{"compound": "Ca2ScWO6", "space_group": "C2/m", "method": "HSE12+SOC", "calculated band gap [eV]": 0.00}
{"compound": "titanium platinum tin silicide Ti2Pt2SnSi", "space_group": "P-4m2", "method": "DFT-LDA", "volume [Å³ per atom]": 17.6}
{"compound": "K-Ag compound KAg2", "space_group": "Imma", "system": "with the lattice vectors of KIn2", "method": "r²SCAN", "remark": "without LO-TO splitting", "top optical phonon [cm⁻¹]": 108}
{"compound": "silver copper gallium arsenide Ag4CuGaAs", "space_group": "P4/mmm", "method": "SevenNet-0 (machine-learned potential)", "remark": "doubtful: it relaxed to a cell whose proportions differ from the given one's by over 8%", "shear modulus (Hill average) [GPa]": 15.24, "Young's modulus (Hill average) [GPa]": 42.94, "elastic constant C11 [GPa]": 99.56, "elastic constant C12 [GPa]": 63.01, "elastic constant C13 [GPa]": 73.70, "elastic constant C33 [GPa]": 88.54}
{"compound": "barium strontium indium nitride BaSr3In4N4", "space_group": "I4mm", "method": "AM05", "remark": "doubtful: it includes the strain energy of another functional's geometry", "energy of mixing from SrInN and BaInN in the P4/nmm structure [meV/atom]": 13.51}
{"compound": "platinum telluride Pt3Te2", "space_group": "R32", "method": "HISS", "volume [Å³ per atom]": 20.8}
{"compound": "rubidium lithium tungsten oxide RbLiWO4", "space_group": "I-4", "system": "-1.2% uniaxial strain parallel to [001]", "method": "r²SCAN", "remark": "without LO-TO splitting", "top optical phonon [cm⁻¹]": 962}
{"compound": "Ra2Fe4AsP3", "space_group": "Amm2", "method": "r²SCAN+rVV10", "energy of formation [eV per atom]": -0.59}
{"compound": "AuGeAs", "space_group": "C2", "method": "r²SCAN", "volume [Å³ per atom]": 21.7}
{"compound": "LiKSO4", "space_group": "I-4", "system": "on the lattice of LiAgSO4", "method": "DD-RSH-CAM", "calculated smallest direct gap [eV]": 11.25}
{"compound": "Ga3InPSb3", "space_group": "P3m1", "method": "r²SCAN", "density [g/cm³]": 5.307, "mean distance to the nearest neighbour [Å]": 2.606, "lattice constant a [Å]": 4.282, "lattice constant c [Å]": 14.19, "mean distance from the Sb site to its 4 nearest neighbours [Å]": 2.668}
{"compound": "TiZrSe2Te2", "space_group": "P3m1", "system": "+1% uniaxial strain parallel to [11-20]", "method": "r²SCAN+D3(BJ)", "lattice constant a [Å]": 3.777, "lattice constant c [Å]": 12.86, "density [g/cm³]": 5.738, "mean distance to the nearest neighbour [Å]": 2.686, "shortest distance from Te to its first shell of neighbours [Å]": 2.804, "longest distance from Te to its first shell of neighbours [Å]": 2.898}
{"compound": "MoW3S4O4", "space_group": "Pm", "system": "-1% uniaxial strain parallel to [100]", "method": "r²SCAN+D3(BJ)", "lattice constant a [Å]": 5.044, "lattice constant b [Å]": 2.994, "lattice constant c [Å]": 11.58, "density [g/cm³]": 7.975, "mean distance to the nearest neighbour [Å]": 2.134, "shortest distance from W to its first shell of neighbours [Å]": 1.984}
{"compound": "PbNaTeF", "space_group": "P4/nmm", "system": "at 6 GPa", "method": "WC", "calculated band gap [eV]": 1.03}
{"compound": "tantalum zinc silicide TaZn2Si", "space_group": "P4/mmm", "method": "HSE", "volume [Å³ per atom]": 14.7}
{"compound": "TaGe2", "space_group": "P6222", "method": "GGA-PBEsol", "resistivity from phonons at 300 K (in the basal plane) [μΩ cm]": 43.61, "resistivity from phonons at 300 K (along c) [μΩ cm]": 38.67, "electron-phonon coupling constant λ": 0.539, "electrons' mean free path at 300 K [nm]": 5.245, "experimental value": "resistivity 70.5 μΩ cm (298 K), resistivity 35 μΩ cm (CrSi2 type, 298 K)"}
{"compound": "rubidium fluoride RbF2", "space_group": "I4/mmm", "system": "+1% uniaxial strain parallel to [100]", "method": "SevenNet-l3i5 (machine-learned potential)", "lowest optical phonon at the zone centre (negative if imaginary) [cm⁻¹]": 114.1}
{"compound": "TiSc2SiC", "space_group": "P4/mmm", "method": "r²SCAN", "density of states within about 0.2 eV of the Fermi level [states/eV per atom]": 0.630}
{"compound": "SnCu2SiS4", "space_group": "I-42m", "method": "r²SCAN", "calculated smallest direct gap [eV]": 1.011}
{"compound": "V2CrMoPt8", "space_group": "Fmmm", "method": "PBEsol+SOC", "remark": "not the ground state", "density of states within about 0.4 eV of the Fermi level [states/eV per atom]": 0.797, "largest spin moment on one atom [μB]": 1.849, "largest orbital moment on one atom, in size [μB]": 0.115}
{"compound": "Hf2ZrCN2", "space_group": "I4/mmm", "method": "DFT-LDA", "remark": "doubtful: it includes the strain energy of another functional's geometry", "energy of formation [eV per atom]": -1.81}
{"compound": "Ba2TeBr2", "space_group": "R-3m", "method": "MACE-MPA-0+D3(BJ) (machine-learned potential)", "volume [Å³ per atom]": 42.1}
{"compound": "titanium niobium silicide TiNbSi", "space_group": "P4/nmm", "method": "r²SCAN", "lowest optical phonon at the zone centre (negative if imaginary) [cm⁻¹]": 141.9}
{"compound": "strontium calcium oxide Sr5CaO6", "space_group": "C2/m", "method": "PET-MAD-S 1.6 (machine-learned potential)", "lowest optical phonon at the zone centre (negative if imaginary) [cm⁻¹]": 109.5, "mean lattice thermal conductivity at 300 K [W/(m K)]": 5.828, "mean lattice thermal conductivity at 300 K with a single isotope of each element [W/(m K)]": 5.840}
{"compound": "thallium copper selenide TlCuSe", "space_group": "P4/nmm", "method": "r²SCAN+rVV10", "remark": "without LO-TO splitting", "top optical phonon [cm⁻¹]": 169}
{"compound": "Ti-Ru-Bi compound Ti2Ru3Bi2", "space_group": "R3m", "method": "r²SCAN+SOC", "volume [Å³ per atom]": 17.8}
{"compound": "Co-Ag-Al compound Co2AgAl", "space_group": "P3m1", "system": "-1% uniaxial strain parallel to [1-100]", "method": "GGA-PBEsol", "net moment [μB per atom]": 0.78}
{"compound": "Cs6B2S5O", "space_group": "Pm", "method": "r²SCAN+D3(BJ)", "volume [Å³ per atom]": 47.2}
{"compound": "HfZrTa2Ge2", "space_group": "I4mm", "method": "MACE-MPA-0 (machine-learned potential)", "remark": "without LO-TO splitting", "top optical phonon [cm⁻¹]": 226}
{"compound": "K2Be2PAs", "space_group": "P-6m2", "method": "GGA-PBEsol", "bulk modulus [GPa]": 45}
{"compound": "Sc-Mn-Ni-Rh compound Sc2Mn2Ni3Rh", "space_group": "Fmmm", "method": "SevenNet-l3i5 (machine-learned potential)", "remark": "without LO-TO splitting", "top optical phonon [cm⁻¹]": 294}
{"compound": "delafossite AgInO2", "space_group": "R-3m", "method": "DFT-LDA", "remark": "without LO-TO splitting", "top optical phonon [cm⁻¹]": 627, "experimental value": "highest zone-centre phonon 614 cm⁻¹ (3-layer polytype, powder, Raman)"}